Computed values

We ran DFT-PBEsol on Ti2GeO6 in C222 and found that its volume is 18.8 Å³/atom. We ran SevenNet-0 (machine-learned potential) on monoclinic ordered Ga₀.₆Al₀.₄P in Cm (uniaxial strain ∥ [100]: -2%) and found that its volume is 20.7 Å³/atom. When trigonal Si₂CGe in P3m1 (+3% (0001) biaxial strain) is calculated with DFT-PBEsol, the volume is 16.5 Å³/atom. When hexagonal NbP in P-6m2 is calculated with PET-OMAD-S (machine-learned potential), the volume is 15.5 Å³/atom. We ran DFT-r2SCAN on Cd4Zn2S3Se3 in P-3m1 and found that its volume is 20.3 Å³/atom. When gray tin (Sn) is calculated with DFT-PBEsol, the volume is 35.0 Å³/atom. As measured, it has a volume of 34.19 Å³/atom (diffraction). We ran DFT-PBE on A-type La₂O₃ and found that its volume is 16.8 Å³/atom. Experimentally, La2O3 (Ia-3) has a volume of 18.62 Å³/atom (diffraction). When monoclinic NiCuSe₂S₂ in P2/m is calculated with CHGNet 0.3.0 (machine-learned potential), the volume is 17.4 Å³/atom. We ran MACE-MPA-0 (machine-learned potential) on tetragonal RhNiAl₂ in P4/mmm (under 3 GPa pressure) and found that its volume is 12.6 Å³/atom. We ran PET-OMat-S (machine-learned potential) on FeB-type HfSi in Pnma (+2.4% biaxial strain in the (100) plane) and found that its volume is 17.7 Å³/atom. In the lab, unstrained HfSi (Pnma) shows a volume of 16.97 Å³/atom (diffraction). We ran DFT-PBEsol on Y2Sc3In2N7 in R3m (+0.5% biaxial strain in the (0001) plane) and found that its volume is 12.5 Å³/atom. We ran r2SCAN+D3(BJ) on trigonal SnPtS₂Se₂ in P3m1 and found that its volume is 22.6 Å³/atom. We ran DFT-PBE on beta-Si₃N₄ (uniaxial strain ∥ [1-100]: -1%) and found that its volume is 10.6 Å³/atom. Experiment gives unstrained Si3N4 (P63/m) a volume of 10.39 Å³/atom (150 K, diffraction). When orthorhombic GeSb₂Se₂Te₂ in Imm2 is calculated with DFT-PBEsol, the volume is 28.5 Å³/atom. When InGa2Bi3 in P3m1 (+0.8% biaxial strain in the (0001) plane) is calculated with DFT-PBEsol, the volume is 34.1 Å³/atom. When orthorhombic Cu₆NiO₄ in P2₁2₁2 is calculated with PBE+U, the volume is 12.2 Å³/atom. When B3PAsSb in P3m1 is calculated with revPBE, the volume is 14.8 Å³/atom. We ran PBE+D3 on monoclinic ordered In₀.₄Ga₀.₆As in C2 (uniaxial strain ∥ [100]: -1.2%) and found that its volume is 25.7 Å³/atom. When Cu2SnO4 in Pbam is calculated with DFT-PBEsol, the volume is 11.0 Å³/atom. When trigonal FeNiTe₂ in P-3m1 (-3% (10-10) biaxial strain) is calculated with DFT-PBEsol, the volume is 16.5 Å³/atom. When monoclinic CoPd₃Ni₂ in C2/m is calculated with SevenNet-l3i5 (machine-learned potential), the volume is 13.5 Å³/atom. We ran DFT-PBEsol on orthorhombic AuSn₂In₂ in C222 and found that its volume is 24.4 Å³/atom. When Cs2Te in Fm-3m is calculated with DFT-PBE, the volume is 61.0 Å³/atom. We ran DFT-PBE on ZrW2TiSi4 in Pm (-1.5% biaxial strain in the (001) plane) and found that its volume is 15.0 Å³/atom. When rhombohedral Ba₂BiTaO₆ in R-3 (+2.4% (10-10) biaxial strain) is calculated with DFT-PBE (remark: doubtful: the cells may differ in a second way, such as a distortion that only some of them made, so their differences needn't come from the stated change), the volume is 16.5 Å³/atom. We ran DFT-PBEsol on orthorhombic RuCo₃Si₈ in Cmmm (under 5 GPa pressure) and found that its volume is 12.8 Å³/atom. When fcc Pd is calculated with SevenNet-0 (machine-learned potential), the volume is 15.5 Å³/atom. When it is measured, the volume is 14.71 Å³/atom (diffraction). When orthorhombic ordered In₀.₇₅Ga₀.₂₅ in Cmmm is calculated with DFT-PBEsol, the volume is 23.7 Å³/atom. We ran SevenNet-l3i5 (machine-learned potential) on trigonal Ga₂AlAs₃ in P3m1 and found that its volume is 23.8 Å³/atom. We ran DFT-PBE on orthorhombic ordered Hf₀.₂₅Zr₀.₇₅ in Pmmm and found that its volume is 23.1 Å³/atom. When tausonite (SrTiO₃) is calculated with TPSS, the volume is 12.1 Å³/atom. In the lab, SrTiO3 (Pm-3m) shows a volume of 11.91 Å³/atom (diffraction). When HfZrO4 in Pc is calculated with rVV10, the volume is 11.6 Å³/atom.